DFT results

Hf2CuGa (Amm2)
functional: GGA-PBEsol
min. optical phonon freq. at Γ (imag. as negative): 103.2 cm-1

Ca6PtAg (Amm2), +1.5% uniaxial strain along [010]
functional: PET-OMAD-S (machine-learned potential)
E(ε) − E(0): 0.539 meV atom⁻¹
uniaxial stress (tension positive): 0.382 GPa

gold diantimonide (AuSb₂) (Pnnm)
functional: SCAN+rVV10
atomic volume: 25.6 Å3/atom
lab value: AuSb2 (Fm-3m): volume = 24.57 Å³/atom (diffraction)

ZrV₂N₃ (P4/mmm)
functional: PET-OMat-S (machine-learned potential)
GH: 129.9 GPa
aggregate Young's modulus Y (VRH): 330.9 GPa
elastic stiffness coefficient c11: 417.1 GPa
elastic stiffness coefficient c12: 212.9 GPa
elastic stiffness coefficient c13: 116.3 GPa
elastic stiffness coefficient c33: 471.8 GPa

Ag4CuSi (P4/mmm)
functional: WC
average DOS within approximately ±0.2 eV of the Fermi level: 0.376 states/eV per atom

Au₂ZnSiS₂Te₂ (C2)
functional: TM
remark: doubtful: the cell isn't fully relaxed
harmonic mean of the directional hole effective masses: 0.680 m_0

RhAlBr₆ (C2)
functional: SevenNet-0+D3(BJ) (machine-learned potential)
ΔHf: -1.01 eV/atom

Ba₂IrO₄ (I4/mmm), sheared by +2.4% between the [100] and [001] axes
functional: GGA-PBEsol
average DOS within approximately ±0.2 eV of the Fermi level: 0.512 states/eV per atom
E(ε) − E(0): 1.161 meV atom⁻¹
shear stress: 1.038 GPa

LiZrIrSn (F4̄3m)
functional: GGA-PBEsol
remark: without LO-TO splitting
highest optical phonon frequency at Γ: 383 cm-1

Ag2SiS3 (Cc), -2% uniaxial strain along [010]
functional: r²SCAN
E(ε) − E(0): 1.543 meV atom⁻¹
uniaxial stress (tension positive): -1.117 GPa

BaSrCaAs₂ (Cmc2₁)
functional: DD-PBE0
calculated Eg^dir: 1.966 eV

GeInF₅ (C2/c)
functional: HSE06
calculated electronic band gap: 4.71 eV

InAl4GaN6 (Cm)
functional: PET-OMAD-S (machine-learned potential)
atomic volume: 11.3 Å3/atom

LaAg₅F₈ (I4̄m2)
functional: HSE06
ΔHf: -1.99 eV/atom

ScHfZnSn (P4mm)
functional: GGA-PBEsol
bulk modulus K: 92 GPa

Ga₂AlB₂N₅ (R3m)
functional: GGA-PBEsol
remark: without LO-TO splitting
highest optical phonon frequency at Γ: 1171 cm-1